Computed values

- Ga3As2Sb (P3m1), C substituting for As (site 2 of 2), 25% C: r2SCAN meta-GGA a-axis length 3.946 Å, length of lattice vector c 10.09 Å, average nearest-neighbor distance at the 4-coordinate dopant site 2.218 Å, change in cell volume per atom -8.455 %
- (001)-oriented ZrGeO4 surface (I41/a), film thickness 5.3 Å: r2SCAN meta-GGA electron affinity 3.4 eV
- Ti-Nb-Co compound TiNbCo4 (F-43m): r2SCAN+rVV10 N(E) within ~0.4 eV of EF 1.186 states/eV per atom, near-EF spin polarization 4.64 %, highest spin moment of any atom 1.488 μB
- 4H-Ge: DFT (PBE) a-axis length 4.076 Å, length of lattice vector c 13.33 Å; vs measured: a = 3.99, c = 13.107 Å (4-layer polytype, powder X-ray diffraction refinement)
- orthorhombic ScLaO3, substitutional Sr on the La site (SrLa), 1 out of 8: DFT (PBEsol) a-axis length 5.764 Å, cell length b 8.049 Å, length of lattice vector c 5.641 Å, average nearest-neighbor distance at the 8-coordinate dopant site 2.678 Å, change in cell volume per atom 0.149 %
- Au-Ga-Al compound AuGaAl, (110)-oriented film, around 11 angstroms thick, outermost aluminum swapped out for tin: r2SCAN+rVV10 WF 4.4 eV
- Al3InGa2Te4S4 (Pm): r2SCAN meta-GGA N(E) within ~0.4 eV of EF 0.128 states/eV per atom
- (11-20)-oriented Mg2SSe surface (P3m1), film thickness 8.3 Å: PBE+D3(BJ) (remark: doubtful: it includes the strain energy of another functional's geometry) surface energy γ 0.7 J/m^2
- indium gallium aluminum oxide In2GaAlO6 (R-3): SevenNet-0+D3(BJ) (machine-learned potential) bulk modulus 150 GPa
- delta-TiN, substitutional Zr on the Ti site (ZrTi), doped with 12.5% zirconium: LAK N(E) within ~0.4 eV of EF 0.392 states/eV per atom
- V-Mn compound V2Mn (P-3m1), (0001)-oriented surface, film thickness 10.4 Å: DFT-LDA (remark: doubtful: it includes the strain energy of another functional's geometry) surface energy γ 3.3 J/m^2
- Bi, (11-20) film, about 12 Å thick, with In for the outermost Bi: DFT (PBE) WF 3.7 eV